First-principles data

Compound & Symmetry & Method & Atomic volume [Å^3/atom] & measured \\
\hline
B-type yttrium(III) oxide & - & r²SCAN & 14 & Y2O3 (Ia-3): volume 15.07 Å³/atom (298 K, diffraction) \\
LaV3O9 & P21/m & r²SCAN & 13 & - \\